Q: What does r2SCAN give for AlCr2ScO6 (space group R3) (uniaxial strain ∥ [0001]: +0.8%)?
A: The largest spin moment on one atom is 2.594 μB, the orbital moment of the most magnetic element is -0.022 μB, the energy relative to the unstrained cell is 0.523 meV/atom and the uniaxial stress, positive in tension is 2.129 GPa.

Q: What does r2SCAN give for La2FeAlO6 (space group C2/m) (+1% biaxial strain in the (001) plane)?
A: The largest spin moment on one atom is 4.105 μB, the energy relative to the unstrained cell is 2.593 meV/atom and the mean in-plane stress, positive in tension is 3.697 GPa.

Task: estimate the PBEsol result for MnSrSb2 (space group P4/nmm).
Answer: largest spin moment on one atom 3.542 μB
In experiments on MnSrSb2 (orthorhombic Pnma), the ordered moment is 3.8 μB (for Mn, neutron diffraction).

Task: estimate the HISS result for CrRaS2 (space group P4/nmm) (biaxially strained by +4.5% in the (001) plane).
Answer: largest spin moment on one atom 3.496 μB

Q: What does rev-vdW-DF2 give for MnSn2O2Cl2 (space group C2/m) (spins 120° spiral)?
A: The largest spin moment on one atom is 4.355 μB and the energy relative to the parallel start is -22.07 meV per Mn atom.

Q: What does r2SCAN give for Th3P4-type U3Sb4 (biaxially strained by +2.4% in the (111) plane)?
A: The largest spin moment on one atom is 2.265 μB.
Experimentally, unstrained U3Sb4 (Th3P4 type, I-43d) has an ordered moment of 2.36 μB (for U, U5-6 sites, net moment along [001]).

Q: What does HSE06 give for ZnRhCa2O6 (space group C2/m) (P = 2.5 GPa)?
A: The largest spin moment on one atom is 1.594 μB.

Q: What does MGGAC give for EuI2 (space group Pnma)?
A: The largest spin moment on one atom is 6.659 μB.